Calculations on a nanosheet of alpha-GeSe (1 monolayer) with HSE06@PBE yield an EA of 3.14 eV. As measured, GeSe (Pnma) has an electron affinity of 4.27 eV (ionisation energy less the band gap).
Calculations on a (11-20)-oriented ordered PbS0.5Se0.5 surface (R-3m, no. 166) (thickness t = 4.3 Å) with DFT (PBE) yield an EA of 3.14 eV.
With r2SCAN+D3(BJ)-ATM, we obtain for a nanosheet of beta-InSe (1 monolayer) an EA of 4.20 eV. In experiments on InSe (layered, R3m), the electron affinity is 4.45 eV (few layers).
Calculations on a nanosheet of GeSSe with DFT (PBE) (remark: doubtful) yield an EA of 5.93 eV.
Calculations on a sheet of WS3 (P4/ncc) (1 layer) with DFT-LDA yield an EA of 4.80 eV.
With RPBE, we obtain for a (100)-oriented Sr2HfTiO6 surface (I4/m, no. 87) (thickness t = 11.2 Å) an EA of 2.95 eV.
With r2SCAN meta-GGA, we obtain for a nanosheet of alpha-TiBr3 (1 monolayer) (remark: doubtful: the cells may be in different spin or electronic states, so their differences needn't come from the stated change) an EA of 5.02 eV.
Calculations on a nanosheet of MoO2 with DFT (PBEsol) yield an EA of 5.69 eV.
Calculations on the (11-20) surface of Sn2GeSeTe2 (P3m1) (8.5 Å film) with WC yield an EA of 4.01 eV.
Calculations on a (11-20)-oriented CuPt-ordered Al0.5Ga0.5As surface (thickness t = 6.1 Å) with DFT (PBE) yield an EA of 4.84 eV.
With PW91, we obtain for a (110)-oriented Ba2YNbO6 surface (Fm-3m, no. 225) (thickness t = 8.9 Å) an EA of 2.61 eV.
With AM05, we obtain for a nanosheet of Sb2S3 an EA of 4.63 eV.
Calculations on the (100) surface of MgZnF4 (P-421m) (4.7 Å film) with DFT (PBE) yield an EA of 4.12 eV.
Calculations on a (10-10)-oriented film of ZnO (thickness: approx. 14 Å) with r2SCAN meta-GGA yield an EA of 4.81 eV.
With DFT (PBEsol), we obtain for a (100)-oriented GaAl2P3 surface (Imm2, no. 44) (thickness t = 3.9 Å) an EA of 3.82 eV.
Calculations on a (111)-oriented PbF2 surface (Fm-3m, no. 225) (thickness t = 6.9 Å) with DFT (PBE) yield an EA of 2.11 eV.
With PBE+D4, we obtain for a nanosheet of tetragonal BiOCl (P4/nmm, no. 129) (1 monolayer) an EA of 4.64 eV.
With LAK, we obtain for a (110)-oriented MgO surface (Fm-3m, no. 225) (thickness t = 9.0 Å) an EA of 2.51 eV. Experimentally, MgO (Fm-3m) has an electron affinity of 0.85 eV.
With DFT-LDA, we obtain for a nanosheet of BiTeI (P3m1, no. 156) (N = 3 layers) (remark: doubtful) an EA of 5.13 eV.
Calculations on a (010)-oriented baddeleyite-type TaNO surface (thickness t = 5.1 Å) with HSE06@PBE yield an EA of 2.32 eV.
With PBE+D3(BJ), we obtain for a nanosheet of WMoS2Se2 (Pm, no. 6) (N = 2 layers) (remark: doubtful) an EA of 4.97 eV.
With HSE06@PBE, we obtain for the (10-10) surface of w-BN (P63mc) (4.4 Å film) an EA of 1.03 eV. Experimentally, BN (cubic, F-43m) has an electron affinity of -0.3 eV.
With r2SCAN meta-GGA, we obtain for a (11-20)-oriented wurtzite MgTe surface (thickness t = 20.5 Å) an EA of 2.93 eV.
Calculations on a (010)-oriented Ge3STe2 surface (Cm, no. 8) (thickness t = 6.1 Å) with HSE06 hybrid DFT yield an EA of 4.13 eV.
Calculations on the (100) surface of Bi2O2Se (I4/mmm) (7.7 Å film) with r2SCAN meta-GGA yield an EA of 3.27 eV.
Calculations on a (100)-oriented HfO2 surface (P4_2/nmc, no. 137) (thickness t = 5.3 Å) with PBE+rVV10L yield an EA of 2.08 eV. When HfO2 (phase not stated) is measured, the electron affinity is 2.7 eV.
With DFT (PBEsol), we obtain for the (100) surface of Cd3SeTe2 (I-4m2) (4.5 Å film) an EA of 3.63 eV.
With revPBE+D3(BJ), we obtain for a sheet of Sb2Te3 (Pnma) (2 layers) an EA of 3.92 eV.
With DFT (PBE), we obtain for a (001)-oriented film of SiO2 (ca. 9 Å thick, outermost oxygen exchanged for sulfur) an EA of 4.22 eV.
Calculations on the (010) surface of Li2TaNbO6 (Amm2) (6.6 Å film) with DFT (PBE) yield an EA of 3.85 eV.
Calculations on a nanosheet of MoSe2 with DFT-LDA yield an EA of 4.00 eV.
With DFT (PBEsol), we obtain for a (10-10)-oriented wurtzite SiC surface (H-terminated 13.4 Å slab) an EA of 2.42 eV.